Computed values

PBE predicts that rhombohedral Li₇AgAuN₃ [R3m] has a density of 4.640 g/cm^3, a ⟨dNN⟩ of 2.052 Å, a length of lattice vector a of 6.354 Å, a c lattice constant of 12.14 Å, an Ag–neighbour distance averaged over the 2 closest atoms of 2.086 Å and an Au–neighbour distance averaged over the 2 closest atoms of 2.077 Å.
HSE06 gives Ge2BiSbSe5 [Cm] (remark: doubtful: it includes the strain energy of another functional's geometry) a mixing energy relative to Ge₂Sb₂Se₅ and Ge₂Bi₂Se₅ in the Cm structure of 3.099 meV/atom.
SevenNet-l3i5 (machine-learned potential) gives silicon substituting for gallium (Si_Ga) in A15 Nb₃Ga (1 in every 8 substituted) an energy of substitution of -0.76 eV.
PET-OMat-S (machine-learned potential) predicts that cubic Cs₂MoTlF₆ [Fm3̄m] has an atomic volume of 22.1 Å^3/atom. Experimentally, Cs2MoTlF6 (Fm-3m) has a volume of 20.72 Å³/atom (diffraction).
PET-OMat-S+D3(BJ) (machine-learned potential) predicts that a two-dimensional crystal of monoclinic Bi₂Sb₄Te₉ [C2/m] (1 layer thick) has a heat of formation of -0.08 eV/atom.
r2SCAN+D3(BJ) predicts that a neutral Na vacancy in NaLi3H4 [Pm-3m] (32-atom cell) has a cell spin magnetic moment of 0.942 μB and a largest single-site spin moment (m_max) of 0.058 μB.
PBE predicts that germanium substituting for aluminum (Ge_Al) (next to 6 Al and 6 Ta) in tetragonal Ta₃Al₅ [P4/mmm] (1 in every 20 substituted) has an energy of substitution of 0.72 eV.
PBE gives a (001) film of HfNi (about 10 Å thick, with Ti for the outermost Hf) a ⟨dNN⟩ of 2.518 Å, an out-of-plane distance between the outermost atoms of 7.939 Å and a distance from a substituted site to the nearest host atom in the film of 2.417 Å.